DFT results

HSE predicts that ordered ZnS0.5Te0.25Se0.25 (P222_1) ((2+2) SL) has a formation energy per atom of -0.81 eV atom⁻¹.
HSE predicts that Fe2SiSe (Cmcm) has a net magnetic moment μ of 1.27 Bohr magnetons per atom.
N12 gives InBiTe2 (R-3m) a formation energy per atom of -0.20 eV atom⁻¹.
DFT-LDA gives InBi (P2_1/m) ((2+2) SL) (remark: doubtful) a near-Fermi-level density of states (DOS, window half-width ≈ 0.4 eV) of 0.354 states/eV per atom.
PET-OMat-S (machine-learned potential) gives Ni2SnSb (Amm2) a formation energy per atom of -0.15 eV atom⁻¹.
vdW-DF predicts that rock salt ZnO has a V/N of 10.5 Å³ per atom. In the lab, ZnO (P63mc) shows a volume of 11.80 Å³/atom (diffraction).
r²SCAN predicts that CaMgGeSiN4 (P1) ((2+2) SL) has a hole effective mass (harmonic mean over directions) of 1.520 mₑ.
revTPSS predicts that CsRbCaMgSb2 (Pmm2) ((1+1) SL) has a formation energy per atom of -0.73 eV atom⁻¹.